DFT results

Within DFT-r2SCAN, La2Ag2ZnSn (space group Pc) (on the lattice of La2Pd2ZnSn) is found to have an average DOS within approximately ±0.4 eV of the Fermi level of 0.658 states/eV per atom.
PbSb2O6-type calcium metaantimonate (space group P-31m, No. 162) was studied in DFT-PBEsol, where its lowest zone-centre optic mode frequency (negative when imaginary) equals 136.6 1/cm, its one-third of the trace of the high-frequency dielectric tensor equals 3.610, its n∞ (orientational average) equals 1.900 and its extraordinary minus ordinary refractive index equals -0.189.
Within DFT-r2SCAN, NbWO4 (space group Cmmm, No. 65) (+4.5% (001) biaxial strain) is found to have an average DOS within approximately ±0.2 eV of the Fermi level of 0.466 states/eV per atom.
Within GFN1-xTB (tight binding), HfSi2N4 (space group Pm, No. 6) is found to have a theoretical electronic band gap of 1.57 eV.
Cd2HgS2Se (space group P3m1, No. 156) was studied in DFT-PBEsol, where its isotropic shear modulus μ (Hill approximation) equals 16.27 GPa, its Young's modulus (Voigt–Reuss–Hill average) equals 44.62 GPa, its second-order elastic constant C11 equals 85.33 GPa, its second-order elastic constant C12 equals 46.62 GPa, its second-order elastic constant C13 equals 41.27 GPa and its second-order elastic constant C33 equals 90.67 GPa.
Within Stillinger-Weber (force field), 18R-ZnS (space group R3m) (+1.5% biaxial strain in the (0001) plane, other dimensions held) is found to have an elastic strain energy of 4.316 meV per atom and an average in-plane normal stress (+ tensile, − compressive) of 2.250 GPa.
Sr2Ta2O7 (space group Fd-3m) was studied in MACE-MPA-0+D3(BJ) (machine-learned potential), where its vL (polycrystal) equals 6.079 km/s, its polycrystalline transverse sound velocity equals 3.491 km/s and its Debye temperature derived from elastic moduli equals 479.8 K.
YScN2 (space group P4/mmm) was studied in DFT (LDA) (remark: without LO-TO splitting), where its top zone-centre optical mode equals 541 1/cm.
ZrSSe (space group P-3m1) was studied in PET-OMat-S+D3(BJ) (machine-learned potential), where its mean atomic volume equals 23.1 Å^3/atom.
Within DFT-PBE, ordered Sn0.2Si0.8 (space group Cm, No. 8) is found to have a shortest Sn–neighbor distance in the first coordination shell of 2.564 angstrom and a d_max from Sn to its first coordination shell of 2.618 angstrom.
Ni2YEuB8 (space group I4/mmm, No. 139) was studied in PBE+U, where its mean atomic volume equals 10.4 Å^3/atom.
Within DFT-r2SCAN, Ta3Nb3CN2 (space group P3m1) (-2.25% biaxial strain in the (0001) plane) is found to have an average DOS within approximately ±0.2 eV of the Fermi level of 0.391 states/eV per atom.
RbGeBrI2 (space group Cm, No. 8) (uniaxially strained by +2.4% along [001]) was studied in DFT-PBEsol, where its hole effective mass (harmonic mean over directions) equals 0.144 mₑ, its elastic strain energy equals 1.163 meV per atom and its uniaxial tensile stress (negative in compression) equals 0.436 GPa.
Within DFT-PBE, orthorhombic tridymite (silica) (space group C222_1, No. 20) (-2% (001) biaxial strain) is found to have a mean atomic volume of 15.1 Å^3/atom. In experiments on unstrained SiO2 (C2221), the volume is 15.08 Å³/atom (diffraction).
Within optB86b-vdW, ZrMgLi2O4 (space group I-4m2, No. 119) (uniaxially strained by +1.6% along [001]) is found to have an elastic strain energy of 0.557 meV per atom and a uniaxial tensile stress (negative in compression) of 1.510 GPa.
Ni8GeSi7 (space group Cm) (-0.5% biaxial strain in the (001) plane) was studied in DFT-PBEsol, where its d_max from Ni to its first coordination shell equals 2.724 angstrom and its perpendicular strain ε⊥ along the (001) normal equals 0.424 %.
Within DFT-r2SCAN, Ga3NPAs (space group Imm2) is found to have a mean atomic volume of 17.7 Å^3/atom.
Within DFT-PBEsol, Ni3PtGeSi3 (space group Pm, No. 6) (-1.2% (010) biaxial strain) is found to have a d_max from Ge to its first coordination shell of 2.563 angstrom and a perpendicular strain ε⊥ along the (010) normal of 1.428 %.
Within MACE-MPA-0 (machine-learned potential), Si2N2O (space group Imm2) is found to have a compression modulus of 181 GPa.
Within DFT-r2SCAN, MoCTe (space group Cmc21) (remark: doubtful: it includes the strain energy of another functional's geometry) is found to have a formation energy of 0.50 eV/atom.
Ta4W3 (space group R-3m, No. 166) was studied in DFT-PBEsol, where its formation energy equals 0.32 eV/atom.
Within DFT-r2SCAN, In4Cr3FeO8 (space group R-3m) is found to have a highest spin magnetic moment among all atomic sites of 4.080 Bohr magnetons.
MnFePt2Ni4 (space group Pmmm) was studied in DFT-PBEsol, where its average DOS within approximately ±0.2 eV of the Fermi level equals 0.767 states/eV per atom, its degree of spin polarisation around EF equals -18.59 % and its highest spin magnetic moment among all atomic sites equals 3.258 Bohr magnetons.
Within PET-OMAD-S (machine-learned potential), a nanosheet of MoReS4 (ΔL/L0 = +1.6% along the in-plane direction orthogonal to a shortest lattice vector, other dimensions clamped) is found to have an elastic strain energy of 2.162 meV per atom and an in-plane uniaxial stress (+ tensile, − compressive) of 1.574 N/m.
Within DFT-PBE, GaInCd2O5 (space group P6_3/mmc, No. 194) (+0.8% (10-10) biaxial strain) is found to have an elastic strain energy of 0.815 meV per atom and an average in-plane normal stress (+ tensile, − compressive) of 1.264 GPa.
Within DFT-PBEsol, InPO4 (indium phosphate) (space group I4_1/amd, No. 141) is found to have a lowest zone-centre optic mode frequency (negative when imaginary) of 100.2 1/cm, a one-third of the trace of the high-frequency dielectric tensor of 3.475, a n∞ (orientational average) of 1.864 and an extraordinary minus ordinary refractive index of 0.072. As measured, InPO4 (orthorhombic, Cmcm) has a refractive index of 1.608 (least principal value).
Within DFT-HSE06, Li2GeMoS6 (space group R-3, No. 148) is found to have a theoretical electronic band gap of 0.00 eV.
AlSc2YN4 (space group I4/mmm, No. 139) (-3.6% uniaxial deformation along [001], cell otherwise fixed) was studied in vdW-DF, where its theoretical minimum direct band gap equals 0.411 eV.
Within DFT-PBE, Rh2BaP2 (space group I4/mmm, No. 139) is found to have a length of lattice vector a of 3.962 angstrom, a unit cell dimension c of 12.74 angstrom, a mass per unit volume of 6.727 g/cm³ and an average nearest-neighbor distance of 2.566 angstrom. Measurements on it find a = 3.931, c = 12.574 Å (ThCr2Si2-type tetragonal, single crystal, single-crystal X-ray diffraction).
Within HSEsol, Al4PAs2Sb (space group R3m, No. 160) is found to have a theoretical electronic band gap of 1.00 eV.
InScO3 (space group R32, No. 155) (uniaxially strained by +1% along [1-100]) was studied in DFT-HSE06, where its theoretical minimum direct band gap equals 4.724 eV.
Within DFT-HSE06, C (space group Fd-3m) is found to have a theoretical minimum direct band gap of 7.073 eV. Measurements on it find a smallest direct gap of 7.3 eV (diamond, Γ25'v to Γ15c).